DFT results

## AlB2-type scandium diboride
vdW-DF3-opt2 results
unit-cell parameter a: 3.131 Å
c: 3.502 Å
experiment: a = 3.146, c = 3.518 Å (hexagonal)

## bismuthinite (Bi2S3) in Pnma, on the r2SCAN+rVV10 structure
HSE06 with spin-orbit coupling results
calculated VBM–CBM gap: 1.46 eV
experiment: band gap 1.3 eV (orthorhombic)

## AgPd(IO$_{3}$)$_{3}$ in P$\bar{1}$, geometry optimized with r2SCAN
hybrid DFT (HSE06) results
calculated VBM–CBM gap: 3.30 eV

## CsSc(SeO$_{3}$)$_{2}$ in Pnma
HSEsol results
calculated direct gap E$_{g}$^dir: 5.89 eV
experiment: optical gap 5.2 eV (298 K, UV-vis diffuse reflectance)

## TbN in Fm-3m
PBE+D3 results
unit-cell parameter a: 4.910 Å
experiment: a = 4.92 Å

## rocksalt lanthanum nitride
hybrid DFT (HSE06) results
calculated direct gap E$_{g}$^dir: 0.73 eV

## cubic SrTiO3 in Pm-3m
RPBE results
unit-cell parameter a: 3.972 Å
experiment: a = 3.92 Å (perovskite, cubic perovskite cell)

## γ-copper(I) bromide in F$\bar{4}$3m, geometry optimized with r2SCAN
HSE06 with spin-orbit coupling results
calculated VBM–CBM gap: 2.14 eV
experiment: band gap 3.05 eV (zinc blende, 298 K)

## sodium peroxide in P$\bar{6}$2m
DFT-PBEsol results
unit-cell parameter a: 6.205 Å
c: 4.443 Å
experiment: a = 6.22, c = 4.47 Å

## hexagonal InGaO$_{3}$
DFT-PBEsol results
cell volume per atom: 11.6 Å^3/atom
experiment: volume 11.42 Å³/atom (diffraction)

## YNiSb in F-43m
PBE0 results
cell volume per atom: 21.0 Å^3/atom
experiment: volume 20.96 Å³/atom (diffraction)

## ceria (CeO$_{2}$)
vdW-DF2 results
remark: without LO-TO splitting
highest Γ-point phonon frequency: 406 cm^-1
experiment: highest zone-centre phonon 465 cm⁻¹ (fluorite)

## potassium chromate in Pnma
r2SCAN+D4 results
formation energy: -2.17 eV/atom
experiment: formation enthalpy -1403.7 kJ/mol, or -2.0783 eV/atom (298 K)

## C14 NbMn$_{2}$
optB86b-vdW results
remark: in its own antiferromagnetic order
magnetic moment per atom: 0.00 μB/atom

## β-gallium oxide
PET-MAD (a learned potential that was trained on r2SCAN), at its own relaxed structure and not DFT's results
cell volume per atom: 10.5 Å^3/atom
experiment: volume 10.44 Å³/atom (273 K, diffraction)

## β-iron disilicide
RPBE results
unit-cell parameter a: 9.927 Å
b-axis length: 7.813 Å
c: 7.862 Å
experiment: a = 9.879, b = 7.801, c = 7.837 Å (polycrystal, 295 K, powder X-ray diffraction, on the paper's own axes)

## α-titanium(III) oxide
DFT (LDA) results
sound velocity, longitudinal: 8.81 km/s
speed of sound (shear): 4.38 km/s
characteristic Debye temperature Θ: 681 K
experiment: longitudinal speed of sound 8.535 km/s (α-Al2O3 type, 296 K, Hill average of single-crystal constants, ultrasonic pulse), transverse speed of sound 4.543 km/s (α-Al2O3 type, 296 K, Hill average of single-crystal constants, ultrasonic pulse), Debye temperature 691.7 K (α-Al2O3 type (trigonal), single crystal, 296 K, from elastic constants, from Hill average moduli, ultrasonic pulse)

## wurtzite GaN in P63mc
BLYP results
formation energy: -0.35 eV/atom
experiment: formation enthalpy -100 kJ/mol

## alpha-copper(I) azide
vdW-DF-cx results
formation energy: 0.55 eV/atom
experiment: formation enthalpy 281 kJ/mol

## β-thorium disilicide
PET-OMat (a learned potential that was trained on PBE), at its own relaxed structure and not DFT's results
formation energy: -0.62 eV/atom
experiment: formation enthalpy -174.1 kJ/mol (hexagonal, 298 K)

## spinel silver molybdate
RPBE results
remark: without LO-TO splitting
highest Γ-point phonon frequency: 829 cm^-1
experiment: highest zone-centre phonon 873 cm⁻¹ (powder, micro-Raman)

## SiS2-type beryllium bromide
MACE-MPA-0 (a learned potential that was trained on PBE), at its own relaxed structure and not DFT's results
cell volume per atom: 32.8 Å^3/atom
experiment: volume 26.77 Å³/atom (diffraction)

## Be2C in Fm-3m
SCAN results
formation energy: -0.31 eV/atom
experiment: formation enthalpy -117.2 kJ/mol (298 K)

## rubidium tetrachlorocuprate in Cmce
vdW-DF2 results
elastic stiffness constant C$_{33}$: 27.3 GPa
elastic stiffness constant C$_{44}$: 12.1 GPa
elastic stiffness constant C$_{66}$: 4.4 GPa